DFT results

At the PBEsol level, RuPdGaAl [F4̄3m] shows a volume of 13.6 Å³/atom.

According to PBEsol, Zr₃MnO [Pm3̄m] has a density of states within about 0.2 eV of the Fermi level of 0.856 states/eV per atom, a spin polarisation near the Fermi level of -18.11 % and a largest spin moment on one atom of 3.219 μB.

At the MACE-MPA-0 (machine-learned potential) level, TaNbN [P4/nmm] shows a volume of 13.2 Å³/atom.

According to Tersoff (force field), ordered Ge₀.₃Si₀.₇ [Imm2] (remark: without LO-TO splitting) has a highest zone-center phonon of 523 cm-1. Experimentally, Ge0.3Si0.7 (alloy, Fd-3m) has a highest zone-centre phonon of 499 cm⁻¹ (film, Raman).

According to TM, ZnMoN₂ [P6₃/mmc] (+0.75% isotropic strain within the (101̄0) plane) has a volume of 9.9 Å³/atom.

At the r2SCAN+D3(BJ) level, Sr2Sc2O5 [C2/m] shows a hole mass (harmonic mean over directions) of 1.458 m_e.

At the HISS level, Li₃Cl₂At [Imm2] (+2.4% biaxial strain in (001), no Poisson relaxation) shows a calculated band gap of 4.53 eV.

According to EV93, PbBe₄SSe₄ [I4̄m2] (remark: doubtful) has a hole mass (harmonic mean over directions) of 0.497 m_e.

According to HSE06, Pb₂ClF₅ [I4mm] has a lowest optical phonon at the zone centre (negative if imaginary) of -35.81 cm⁻¹.

At the TPSS level, Rb₂NiF₆ [Fm3̄m] (fixed Cs₂NiF₆ cell) shows a calculated band gap of 2.09 eV.

At the LDA level, LaSeF [P6̄m2] shows an elastic Debye temperature of 331.5 K.

At the PBEsol level, CuNiGe3O8 [Cm] shows a volume of 10.3 Å³/atom.

At the HSE06 level, BeGePAs [I2₁2₁2₁] shows a volume of 18.5 Å³/atom.

At the vdW-DF3-opt1 level, In2AlPTe3 [Cm] shows a volume of 30.4 Å³/atom.

According to r2SCAN, InAlMo₂O₈ [P3̄m1] (-0.5% isotropic strain within the (0001) plane) (remark: without LO-TO splitting) has a highest zone-center phonon of 1018 cm-1.

According to r2SCAN, KNi₂Se₂ [I4/mmm] (at 12 GPa) has a density of states within about 0.2 eV of the Fermi level of 0.896 states/eV per atom, a Drude plasma energy (mean over directions) of 3.655 eV, a Drude plasma energy (in the basal plane) of 3.982 eV, a Drude plasma energy (along c) of 2.892 eV, a resistivity times mean free path, ρλ (mean over directions) of 12.40 10⁻¹⁶ Ω m² and a resistivity times mean free path, ρλ (in the basal plane) of 9.868 10⁻¹⁶ Ω m².

At the PBEsol level, ZrCoBi [F-43m] shows a calculated band gap of 1.01 eV.

According to r2SCAN+D3(BJ), ordered Ga₀.₅Al₀.₅As [P3m1] (+1.5% isotropic strain within the (0001) plane) has an energy relative to the unstrained cell of 5.598 meV/atom and a mean in-plane stress, positive in tension of 2.576 GPa.

At the MACE-MPA-0+D3(BJ) (machine-learned potential) level, K₂SiGeH₆ [Pm] shows a bulk modulus of 15 GPa.

According to AM05, RbKO [R3̄m] has a volume of 23.4 Å³/atom.

At the r2SCAN level, Ta₂Se₃ [P2₁/m] (-2.4% isotropic strain within the (100) plane) shows a longest distance from Ta to its first shell of neighbours of 3.014 Å and a strain normal to the (100) plane of 1.528 %.

At the PBEsol level, NaHf₂N₃ [P3̄m1] shows a calculated band gap of 1.96 eV.

According to HSE03, Ta₈Ag [I4/mmm] has a volume of 18.0 Å³/atom.

According to HSE06, TiTa₃ [P4/mmm] has a calculated band gap of 0.00 eV.

According to PBEsol, In₃Ga₂AlAs₆ [C222] has a shear modulus (Hill average) of 32.67 GPa, a Young's modulus (Hill average) of 83.37 GPa, a Poisson's ratio (Hill average) of 0.276, a Vickers hardness (empirical estimate) of 4.933 GPa, a longitudinal speed of sound in a polycrystal of 4.486 km/s and a transverse speed of sound in a polycrystal of 2.495 km/s.

According to PBEsol, HgSe [Pmmn] has a bulk modulus of 31 GPa. Experiment gives HgSe (F-43m) a bulk modulus of 53.8 GPa.

At the vdW-DF2 level, ordered MgS₀.₅Se₀.₅ [P4̄m2] (+2.4% uniaxial deformation along [001]) shows a calculated smallest direct gap of 2.663 eV.

At the LDA level, CdGaSbSe [R3m] (-3% isotropic strain within the (0001) plane) shows a calculated band gap of 0.00 eV.

According to r2SCAN, C15 Laves phase TaV₂ has a lowest optical phonon at the zone centre (negative if imaginary) of 148.2 cm⁻¹.

At the DD-RSH-CAM level, Sr₂YAgSe₄ [P2/m] shows a calculated band gap of 2.09 eV.

At the PBEsol level, Ca₂PtBi₃ [R32] shows a calculated band gap of 0.00 eV.

At the PBEsol level, D022-TiGa₃ shows a density of states within about 0.2 eV of the Fermi level of 0.358 states/eV per atom, a mean Fermi velocity of 5.540 10⁵ m/s, a shear modulus (Hill average) of 83.02 GPa, a Young's modulus (Hill average) of 200.2 GPa, an elastic constant C11 of 208.8 GPa and an elastic constant C12 of 91.35 GPa.